Computed values

RbB2F7 (C2); r²SCAN+rVV10; formation energy: -3.16 eV/atom
Rb2K5BH4 (I-4m2, tetragonal); DFT-PBEsol; net magnetic moment: 0.00 μB/atom
ScAl2N3 (Cmc2_1, orthorhombic); DFT-r2SCAN; static dielectric constant: 11.2
ScNbO3F2 (Pc, monoclinic); DFT-r2SCAN; density: 4.05 g/cm³; energy above competing phases: 37 meV/atom; cohesive energy: 6.47 eV/atom
Ga4P4Se3S13 (P1, triclinic); DD-RSH-CAM with spin-orbit coupling; calculated excess of the least direct gap over the band gap by DD-RSH-CAM: 0.00 eV
YNi2SiP (I4mm, tetragonal); DFT-r2SCAN; resistivity at 300 K of a square wire 8 nm wide in r2SCAN: 18.3 μΩ cm
Ba3Al2Si2 (Immm, orthorhombic); DFT-r2SCAN; phonon-limited resistivity at 300 K along the best direction: 42.66 μΩ cm; ratio of the highest to the lowest resistivity by direction: 22.59; phonon-limited resistivity at 77 K by Ziman's formula in r2SCAN: 14.65 μΩ cm; rise of the phonon-limited resistivity with temperature at 300 K in r2SCAN: 0.36 % per K; Drude lifetime of the electrons at 300 K in r2SCAN: 12.3 fs; plasma energy in r2SCAN: 2.13 eV
K2Dy3O(BO3)3 (Cm, monoclinic); DFT-PBEsol; largest coupling of a shear thickness vibration: 28.8 %; largest transverse coefficient e31,f of a clamped film: 2.60 C/m²; largest harvesting figure e31,f²/ε: 30.9 GPa
SrRh3Tl5 (P6/mmm); DFT-r2SCAN (remark: the magnetic order is undecided); net magnetic moment: 0.08 μB/atom
Li2CuSb (F-43m); DFT-HSE06; calculated band gap: 0.94 eV
Pb2Sn (P-3m1), temperature: 300; self-consistent phonons (a learned potential corrected by PBEsol, on DFT's structure as the potential relaxed it when warm); lowest static frequency in the superlattice at 300 K by SCPH in a potential corrected to PBEsol: 12 cm⁻¹; static frequency of the softest mode that doubles the cell at 300 K by SCPH in a potential corrected to PBEsol: 15 cm⁻¹; static frequency of the lowest optical mode at Γ at 300 K by SCPH in a potential corrected to PBEsol: 23 cm⁻¹; anharmonicity σ at 300 K by SCPH in a potential corrected to PBEsol: 0.41; volume at 300 K by SCPH in a potential corrected to PBEsol: 29.54 Å³ per atom; vibrational free energy at 300 K by SCPH in a potential corrected to PBEsol: -109.1 meV per atom
beta-platinic oxide (Pnnm, orthorhombic), temperature: 600, doping: 21; scattering in proportion to the density of states in r²SCAN with spin-orbit coupling; Seebeck coefficient with 10²¹ electrons per cm³ at 600 K, with scattering in proportion to the density of states: -217 μV/K; Seebeck coefficient with 10²¹ holes per cm³ at 600 K, with scattering in proportion to the density of states: 171 μV/K
Mg3NbO4N (P1); DFT-r2SCAN; formation energy: -2.54 eV/atom
potassium lithium tungstate (P6_3, hexagonal); DFT-r2SCAN; density: 3.99 g/cm³; energy above competing phases: 15 meV/atom; cohesive energy: 5.48 eV/atom
magnesium difluoride (I4/m, tetragonal); r²SCAN+rVV10; net magnetic moment: 0.00 μB/atom
LaAlH6 (R-3m, rhombohedral); DFT-HSE06; calculated band gap: 3.36 eV
tetrachlorostannane (P-43m, cubic); DFT-HSE06; calculated band gap: 4.11 eV
Na3Y(BO3)2 (P2_1/c, monoclinic); DFT-r2SCAN; density: 3.19 g/cm³; energy above competing phases: 27 meV/atom; cohesive energy: 5.73 eV/atom
MgHg2 (I4/mmm, tetragonal); DFT-PBE; volume: 22.8 Å³/atom; vs experiment: volume = 21.60 Å³/atom (diffraction)
LiScIrGe (F-43m, cubic); isotropic Eliashberg theory in PBEsol; superconducting temperature by isotropic Eliashberg theory: 2.4 K
TiAu3 (Pmmn); DFT-r2SCAN; net magnetic moment: 0.00 μB/atom
barium triselenide (P-42_1m, tetragonal); DFT-HSE06; calculated least direct gap: 1.99 eV; vs experiment: smallest direct gap = 1.7 eV (powder, optical absorption edge)
CuAlSi2As4 (Pc, monoclinic); DFT-HSE06; volume: 21.2 Å³/atom
InGaS2 (P-1, triclinic); r²SCAN+rVV10; volume: 22.7 Å³/atom